First-principles data

Compound & Space group & System & measured & Functional & Remark & Energy of formation [eV per atom] \\
\hline
monoclinic PtNi$_{3}$SiGe$_{3}$ & Pm, no. 6 & - & - & SCAN & doubtful: it includes the strain energy of another functional's geometry & -0.46 \\
LaBiAl2O6 & P42/mcm & - & - & LAK & doubtful: it includes the strain energy of another functional's geometry & -2.96 \\
monoclinic Lu$_{4}$InNbO$_{10}$ & Cc, no. 9 & - & - & PBEsol & doubtful: it includes the strain energy of another functional's geometry & -3.08 \\
trigonal Cd$_{2}$Hg$_{3}$ZnTe$_{6}$ & P3m1, no. 156 & P3m1 atomic arrangement with 10% mixed pairs & - & r2SCAN & - & -0.36 \\
tetragonal BaAl$_{2}$SnO$_{6}$ & P4/mmm, no. 123 & - & - & PBE & doubtful: it includes the strain energy of another functional's geometry & -2.16 \\
NdCo2Cd10 & Cmcm & - & - & PBE & - & 0.00 \\
trigonal SnZnO$_{2}$ & P3m1, no. 156 & - & - & PBE & - & -1.12 \\
monoclinic Co$_{4}$HfZrSi$_{4}$ & C2/m, no. 12 & - & - & PET-OMat-S (machine-learned potential) & - & -0.78 \\
trigonal Tl$_{3}$As$_{5}$O$_{9}$ & P31m, no. 157 & - & - & SevenNet-l3i5 (machine-learned potential) & - & -1.11 \\
cubic Hg$_{4}$Te$_{3}$Se & P$\bar{4}$3m, no. 215 & - & - & PET-OMat-S+D3(BJ) (machine-learned potential) & - & -0.10 \\
MgZnSn2O6 & R3 & - & - & MACE-MPA-0 (machine-learned potential) & - & -1.96 \\
TmFe2In & Fm-3m & - & - & PET-OMat-S (machine-learned potential) & - & 0.14 \\
trigonal Hf$_{2}$SSe$_{3}$ & P3m1, no. 156 & - & - & TPSS & doubtful: it includes the strain energy of another functional's geometry & -1.43 \\
Zn3Ga2O6 & R3m & - & - & PBEsol & - & -1.67 \\
trigonal In$_{3}$Ga$_{5}$Sb$_{8}$ & P3m1, no. 156 & - & - & PBE & - & -0.11 \\
monoclinic GaAl$_{2}$N$_{3}$ & Cm, no. 8 & Cm atomic arrangement with 44% mixed pairs & - & PBE+D3 & doubtful: it includes the strain energy of another functional's geometry & -1.09 \\
monoclinic Pt$_{2}$Pd$_{2}$GeSi$_{3}$ & Pm, no. 6 & - & - & PET-OMat-S (machine-learned potential) & - & -0.56 \\
Hf3Nb2S10 & I4/mmm & - & - & PBEsol & - & -1.01 \\
orthorhombic Sn$_{2}$WReS$_{8}$ & Pmm2, no. 25 & - & - & r2SCAN & doubtful: it includes the strain energy of another functional's geometry & -0.27 \\
tetragonal Cs$_{2}$Sn$_{2}$Cl$_{3}$Br$_{3}$ & P4mm, no. 99 & - & - & PET-OMAD-S+D3(BJ) (machine-learned potential) & - & -1.51 \\
triclinic RuSb$_{4}$ & P$\bar{1}$, no. 2 & - & - & PET-OMAD-S (machine-learned potential) & - & -0.05 \\
orthorhombic Ba$_{3}$B$_{2}$As$_{4}$ & P2$_{1}$2$_{1}$2$_{1}$, no. 19 & - & - & PBEsol & - & -0.56 \\
cubic ZnCuMn$_{4}$O$_{8}$ & F$\bar{4}$3m, no. 216 & - & - & PBEsol & - & -1.58 \\
tetragonal LaScAl$_{2}$O$_{6}$ & P4/mmm, no. 123 & - & - & PBEsol & doubtful: it includes the strain energy of another functional's geometry & -3.21 \\
trigonal InCuS$_{2}$ & P3m1, no. 156 & - & InCuS2 (I-42d): formation enthalpy -222 kJ/mol (give or take 0.034, from 902 to 1,110 K, by Knudsen-cell mass spectrometry) & PBEsol & - & -0.43 \\
trigonal LiInTe$_{2}$ (lithium indium ditelluride) & P3m1, no. 156 & - & - & PET-MAD-S 1.6 (machine-learned potential) & - & -0.73 \\
trigonal CuAu$_{2}$In$_{3}$ & P3m1, no. 156 & - & - & PBE & doubtful: it includes the strain energy of another functional's geometry & 0.04 \\
tetragonal SrZrO$_{3}$ (strontium zirconium trioxide) & P4/mbm, no. 127 & - & SrZrO3 (Pnma): formation enthalpy -1767.3 kJ/mol (298 K) & LAK & doubtful: it includes the strain energy of another functional's geometry & -3.64 \\
rhombohedral K$_{4}$BeP$_{2}$ & R$\bar{3}$m, no. 166 & - & - & PET-OMat-S (machine-learned potential) & - & -0.39 \\
orthorhombic HfZr$_{3}$Si$_{4}$ & Pmmm, no. 47 & - & - & PET-OMAD-S (machine-learned potential) & - & -0.61 \\
trigonal Zr$_{2}$S$_{3}$Se & P$\bar{3}$m1, no. 164 & - & - & PBE+D3(BJ) & - & -1.58 \\
orthorhombic CaPbTi$_{2}$O$_{6}$ & Pmm2, no. 25 & - & - & r²SCAN+rVV10 & doubtful: it includes the strain energy of another functional's geometry & -3.07 \\